{"formula": "monoclinic KAuI3", "sg": "P2_1/c", "xc": "r2SCAN+rVV10", "volume per atom [Å³ per atom]": 37.7, "measured": "volume 39.01 Å³/atom (diffraction)"}
{"formula": "TiNbN2", "sg": "P63/mmc", "case": "neutral N vacancy", "xc": "r2SCAN", "total magnetic moment difference (cell with one vacancy minus perfect cell) [μB]": 0.02}
{"formula": "orthorhombic InSbSe3", "sg": "Pnma", "xc": "HSE06+D3", "calculated minimum direct band gap [eV]": 1.69, "calculated band gap with SOC [eV]": 1.42, "theoretical density [g/cm3]": 6.16, "energy relative to competing phases [meV atom⁻¹]": -12, "measured": "band gap 0.92 eV (optical measurement); InSbSe3 (α, orthorhombic): density 6.07 g/cm³"}
{"formula": "LiCaN", "sg": "Pnma", "xc": "evGW0", "calculated band gap E_g [eV]": 2.76}
{"formula": "rhombohedral CoSnF6", "sg": "R-3", "xc": "r2SCAN+rVV10", "theoretical density [g/cm3]": 4.76, "energy relative to competing phases [meV atom⁻¹]": -65, "cohesive energy E_c [eV/atom]": 4.31}
{"formula": "Sc5Hf5Ge6", "sg": "Amm2", "xc": "r2SCAN", "theoretical density [g/cm3]": 8.40, "energy relative to competing phases [meV atom⁻¹]": 23, "cohesive energy E_c [eV/atom]": 5.51, "N(E_F) [per eV per atom]": 0.39}
{"formula": "triclinic BiNiVO5 (10-2) surface", "sg": "P-1", "xc": "r2SCAN+U", "surface formation energy [J/m2]": 0.67}
{"formula": "V5Ga2C3", "sg": "R-3m", "xc": "r2SCAN", "elastic shear modulus [GPa]": 143, "E [GPa]": 348}
{"formula": "orthorhombic BaCdS2", "sg": "Pnma", "xc": "r2SCAN+rVV10", "theoretical density [g/cm3]": 4.95, "energy relative to competing phases [meV atom⁻¹]": 13, "cohesive energy E_c [eV/atom]": 4.05}
{"formula": "rhombohedral NaInO2 (sodium indate)", "sg": "R-3m", "xc": "r2SCAN+rVV10", "volume per atom [Å³ per atom]": 12.2}
{"formula": "monoclinic MgSi", "sg": "P2_1/m", "xc": "PBEsol", "theoretical density [g/cm3]": 2.32, "energy relative to competing phases [meV atom⁻¹]": 53, "N(E_F) [per eV per atom]": 0.27}
{"formula": "monoclinic Ge3Se2S", "sg": "C2/m", "xc": "HSE06+D3", "formation enthalpy [eV/atom]": -0.20}
{"formula": "rhombohedral UZrC2", "sg": "R-3m", "case": "interstitial C (C_i)", "xc": "r2SCAN", "interstitial carbon binding energy [eV]": -1.60, "relaxation volume of one C interstitial [Å^3]": 8.5, "net spin moment change of the simulation cell after inserting one carbon atom [μB]": 1.79}
{"formula": "Sc5SbTe4", "sg": "I4/m", "case": "(001) surface", "xc": "r2SCAN", "remark": "on (001), N next to Sc, H to Sb and Sc", "r2SCAN NH3* dissociation barrier [eV]": 1.67, "E_a(NH3(g) dissociative adsorption, r2SCAN) [eV]": 0.63, "r2SCAN TS energy for NH3 dissociation relative to the gas-phase molecule and clean surface [eV]": 0.631}
{"formula": "cubic Ni8Pd3As4", "sg": "Fm-3m", "case": "Cu interstitial (Cu_i)", "xc": "r2SCAN", "relaxation volume of one Cu interstitial [Å^3]": 12.8, "net spin moment change of the simulation cell after inserting one copper atom [μB]": 0.00}
{"formula": "tetragonal Li3PS4 (lithium thiophosphate)", "sg": "I-42m", "case": "(101) surface", "xc": "HSE06, as a correction to r2SCAN+rVV10", "remark": "about 1.1 eV more on a face of like energy", "HSE06 ionization potential [eV]": 6.61, "hybrid-functional (HSE06) electron affinity at the most stable facet [eV]": 2.56}